Simulation summary

optPBE-vdW gives Ir2Cu5 (space group R-3m) a density of states within about 0.2 eV of the Fermi level of 0.577 states/eV per atom.
DFT-LDA predicts that GaPtU (space group No. 189) has a net magnetic moment of 0.63 μB per atom. Measurements on it find a saturation moment per atom of 0.4 μB (Fe2P type, polycrystal, 4.2 K, spontaneous moment).
LDA (VWN) gives hcp elemental rubidium (remark: doubtful: it includes the strain energy of another functional's geometry) an energy relative to the bcc structure of 4.17 meV/atom.
DFT-LDA gives Sc2InTe (space group P63/mmc) a volume of 23.6 Å³ per atom.
HSE12s predicts that Co5B2 (space group No. 15) (remark: doubtful: the cell isn't fully relaxed) has a net magnetic moment of 1.33 μB per atom.
rVV10 gives PbSnS2 (space group Amm2) (on the lattice of PbSnSe2) (remark: doubtful) a mean electron effective mass of 0.19 electron masses.
r2SCAN+D4 gives C2HCl5 (space group Pnma) (+0.8% uniaxial strain along [001]) a mean electron effective mass of 1.77 electron masses.
HSE gives Sn5Pt2 (space group No. 166) a density of states within about 0.2 eV of the Fermi level of 0.319 states/eV per atom, a shear modulus (Hill average) of 33.43 GPa, a Young's modulus (Hill average) of 89.11 GPa, an elastic constant C11 of 136.0 GPa, an elastic constant C12 of 68.74 GPa and an elastic constant C13 of 64.37 GPa.
DFT-LDA predicts that Ga2NiIr2Zr3Mg (space group No. 38) has a density of states within about 0.2 eV of the Fermi level of 0.577 states/eV per atom.
r²SCAN predicts that cubic lead scandium tantalum oxide (space group No. 225) has a formation energy of -2.61 eV per atom.
PET-OMAD-S (machine-learned potential) predicts that WNb2TaC4 (space group No. 160) (using the ZrNb2WC4 cell parameters) has a shear modulus (Hill average) of 133.7 GPa, a Young's modulus (Hill average) of 344.0 GPa, an elastic constant C11 of 439.2 GPa, an elastic constant C12 of 176.1 GPa, an elastic constant C13 of 192.2 GPa and an elastic constant C33 of 410.8 GPa.
MACE-MPA-0 (machine-learned potential) gives Au2Cr (space group No. 139) a bulk modulus of 116 GPa.
DFT-LDA predicts that Mn3Cu2Zn3 (space group Immm) has a density of states within about 0.2 eV of the Fermi level of 0.755 states/eV per atom, a spin polarisation near the Fermi level of -43.90 % and a largest spin moment on one atom of 3.248 μB.
PET-OMat-S (machine-learned potential) predicts that Y2AlCo3 (space group R-3m) has a volume of 16.0 Å³ per atom.
GGA-PBEsol gives Al2CuTi (space group No. 123) an elastic constant C13 of 99.93 GPa, an elastic constant C33 of 171.7 GPa, an elastic constant C44 of 111.8 GPa, a Poisson's ratio (Hill average) of 0.257, a longitudinal speed of sound in a polycrystal of 6.815 km/s and a transverse speed of sound in a polycrystal of 3.895 km/s.
r2SCAN+D3(BJ) gives ordered Sn0.5Si0.5N (space group No. 187) a density of 5.137 g/cm³, a mean distance to the nearest neighbour of 1.954 Å, a lattice constant a of 3.385 Å, a lattice constant c of 5.695 Å and a mean distance from the Sn site to its 3 nearest neighbours of 1.954 Å.
r²SCAN gives TlPbBr3 (space group Pnma) a volume of 33.9 Å³ per atom.
optB86b-vdW predicts that zirconium trisulphide (space group No. 63) (under 4.5 GPa pressure) (remark: doubtful: the k-points may have missed a band edge, or a crossing of bands) has a mean electron effective mass of 0.75 electron masses.
GGA-PBEsol predicts that BiAgCuF8 (space group No. 8) (-2.25% axial strain along [100] at fixed cross-section) has a density of states within about 0.4 eV of the Fermi level of 0.364 states/eV per atom, a spin polarisation near the Fermi level of -10.53 %, a largest spin moment on one atom of 0.655 μB, an energy relative to the unstrained cell of 2.530 meV/atom and a uniaxial stress, positive in tension of -1.618 GPa.
GGA-PBEsol gives AlCuTi2 (space group No. 11) (ε_[100] = +1.2%, uniaxial) a volume of 15.0 Å³ per atom.
GGA-PBEsol predicts that GaCr4Te4Se4 (space group No. 216) has a volume of 21.0 Å³ per atom.
rVV10 predicts that C16H24B2P2 (space group No. 2) (under 1 GPa pressure) has a theoretical band gap of 3.77 eV.
r²SCAN gives AlInZrNb (space group No. 99) (remark: doubtful) a mean Fermi velocity of 4.292 10⁵ m/s.
HSE06+D3 predicts that C7H3ClN2O2 (space group No. 2) (+1.5% biaxial strain parallel to (001)) has a lattice constant a of 7.297 Å, a lattice constant b of 7.843 Å, a lattice constant c of 7.714 Å, a density of 1.561 g/cm³, a mean distance to the nearest neighbour of 1.222 Å and a shortest distance from H to its first shell of neighbours of 1.081 Å. In experiments on C7H3ClN2O2 (P-1), a = 7.226, b = 7.761, c = 7.797 Å (single crystal, 294 K, single-crystal X-ray diffraction, on the paper's own axes).
HSE12 gives Nb2WMoCo8 (space group P3m1) a theoretical band gap of 0.00 eV.
HSE gives AlNaSe2 (space group No. 122) a lattice constant a of 6.572 Å, a lattice constant c of 9.797 Å, a density of 3.263 g/cm³, a mean distance to the nearest neighbour of 2.519 Å, a shortest distance from Na to its first shell of neighbours of 2.901 Å and a longest distance from Na to its first shell of neighbours of 2.901 Å.
GGA-PBEsol gives PdCo2Ni (space group No. 156) a lowest optical phonon at the zone centre (negative if imaginary) of 83.10 cm⁻¹.
WC predicts that Ag2Ta2C (space group No. 166) has a density of states within about 0.2 eV of the Fermi level of 0.552 states/eV per atom.
GGA-PBEsol predicts that ordered Hf0.5Zr1.5PbAs (space group No. 164) (ordered P-3m1 structure with 0% unlike-atom pairs) has a volume of 22.1 Å³ per atom.
GGA-PBEsol gives Sn3VTi4 (space group No. 139) (remark: without LO-TO splitting) a highest zone-center phonon frequency of 264 cm⁻¹.
PET-OMat-S (machine-learned potential) gives ZnCuPdLa (space group No. 160) (-1.5% biaxial strain parallel to (0001)) a volume of 20.1 Å³ per atom.
AM05 gives CuFe2Zr3 (space group No. 65) (+2% biaxial strain parallel to (001)) a density of states within about 0.2 eV of the Fermi level of 0.705 states/eV per atom.